- SrAu<sub>5</sub> (P6/mmm): r²SCAN+rVV10 net spin moment 0.00 μB/atom
- EuCu (Pnma): r²SCAN+rVV10 equilibrium crystal shape (ECS) elongation 1.07, flatness of the Wulff polyhedron 1.01, surface area fraction of the dominant form on the equilibrium crystal shape 19 %, area-averaged γ of the equilibrium crystal shape (ECS) 0.936 J/m2, nanoparticle formation energy (size 5 nm) 0.067 eV per atom, sphericity (Wulff construction) 0.96
- Ti2Ni3Ir3 (Pmmm): r²SCAN+rVV10 average volume per atom 12.8 Å³/atom
- NaCl-type thulium bismuthide: DFT (r2SCAN) average volume per atom 30.2 Å³/atom
- Tb(SeO<sub>3</sub>)I (Pnma): r²SCAN+rVV10 average volume per atom 20.5 Å³/atom
- HfTi<sub>4</sub>N<sub>6</sub> (C2/m): DFT (r2SCAN) bulk elastic modulus 241 GPa
- In<sub>5</sub>SnSb<sub>3</sub>Te (P1): DFT (r2SCAN) net spin moment 0.00 μB/atom
- K2MgF4 (I4/mmm): DFT (r2SCAN) net spin moment 0.00 μB/atom
- CoNiSi4 (P4/mmm): DFT (r2SCAN) average volume per atom 12.6 Å³/atom
- Cu<sub>2</sub>Ga<sub>2</sub>Te<sub>3</sub>S (C2): r²SCAN+rVV10 theoretical density 5.75 g/cm³, decomposition energy ΔE<sub>d</sub> (compound minus competing phases) 29 meV per atom, cohesive energy of the solid 3.49 eV per atom
- half-Heusler MgAuSn: DFT (r2SCAN) shear modulus μ 32 GPa, tensile modulus 85 GPa
- Rb2Sn3O7 (Pnma): hybrid DFT (HSE06) calculated band-gap energy 3.51 eV
- CuCd<sub>2</sub>GaSe<sub>4</sub> (I-42m): hybrid DFT (HSE06) net spin moment 0.00 μB/atom
- AcNbO<sub>4</sub> (I4<sub>1</sub>/a): DFT (r2SCAN) theoretical density 6.94 g/cm³, decomposition energy ΔE<sub>d</sub> (compound minus competing phases) -104 meV per atom, cohesive energy of the solid 6.96 eV per atom
- tetragonal double perovskite Sr<sub>2</sub>CaWO<sub>6</sub>: G0W0@r²SCAN calculated G₀W₀ gap 5.12 eV [lab value: Sr2CaWO6 (P21/c): optical gap 3.6 eV (at room temperature, from the onset of optical absorption)]
- CsZnF<sub>4</sub> (P4/mmm): hybrid DFT (HSE06) calculated band-gap energy 0.00 eV
- NiAl<sub>8</sub>W<sub>7</sub>O<sub>32</sub> (C2): r²SCAN+U average volume per atom 10.0 Å³/atom
- CdIn<sub>2</sub>Se<sub>2</sub>S<sub>2</sub>(100) surface (F-43m): DFT (r2SCAN) surface energy γ 0.39 J/m2
- TaNb<sub>2</sub>W<sub>2</sub> (Cmcm), barium dissolved at low concentration: DFT (r2SCAN) ΔH<sub>sol</sub>(Ba) 5.15 eV, dissolution energy of barium at saturation 5.15 eV, change in crystal volume on incorporating a single barium impurity 11.0 Å^3
- Ag<sub>26</sub>ZnF<sub>27</sub>(110) surface (Fm-3m): DFT (r2SCAN) surface energy γ 0.50 J/m2
- OsPdAl2 (P4/mmm): DFT (r2SCAN) bulk elastic modulus 205 GPa
- CuSb<sub>3</sub> (R-3m): r²SCAN+rVV10 theoretical density 7.50 g/cm³, decomposition energy ΔE<sub>d</sub> (compound minus competing phases) 123 meV per atom, cohesive energy of the solid 3.01 eV per atom, N(E<sub>F</sub>) 0.46 per eV per atom
- Ca<sub>2</sub>CdS<sub>3</sub> (Fdd2): r²SCAN, without spin-orbit coupling, over all directions effective mass of electrons 0.38 m_0
- In<sub>3</sub>GaO<sub>6</sub> (R-3): G0W0@r²SCAN (with r²SCAN's spin-orbit coupling added) calculated direct QP gap (G₀W₀+SOC) 3.41 eV, calculated difference between the direct and fundamental band gaps (G0W0+SOC) 0.11 eV
- Ac<sub>4</sub>InTe<sub>3</sub> (Pm-3m): r²SCAN+rVV10 theoretical density 7.71 g/cm³, decomposition energy ΔE<sub>d</sub> (compound minus competing phases) -6 meV per atom, cohesive energy of the solid 4.70 eV per atom, N(E<sub>F</sub>) 0.27 per eV per atom
- Mg4CdS5 (I-4m2): DFT (r2SCAN) net spin moment 0.00 μB/atom
- Ni2Ga (P63/mmc): DFT (r2SCAN) net spin moment 0.00 μB/atom
- PmAg<sub>3</sub>Te<sub>3</sub> (R-3): DFT (r2SCAN) shear modulus μ 14 GPa, tensile modulus 38 GPa
- TbNiBi (F-43m): DFT (r2SCAN) enthalpy of formation -0.78 eV per atom
- Y3Rh2In3 (P-62m), (11-20) surface: DFT (r2SCAN) surface energy γ 1.21 J/m2
- Ni<sub>2</sub>TiO<sub>4</sub> (nickel orthotitanate) (Cmmm): DFT (r2SCAN) enthalpy of formation -2.01 eV per atom
- Ba<sub>2</sub>InO<sub>4</sub> (I4/mmm): r²SCAN+rVV10 equilibrium crystal shape (ECS) elongation 1, flatness of the Wulff polyhedron 1.26, area-averaged γ of the equilibrium crystal shape (ECS) 0.862 J/m2, nanoparticle formation energy (size 5 nm) -2.234 eV per atom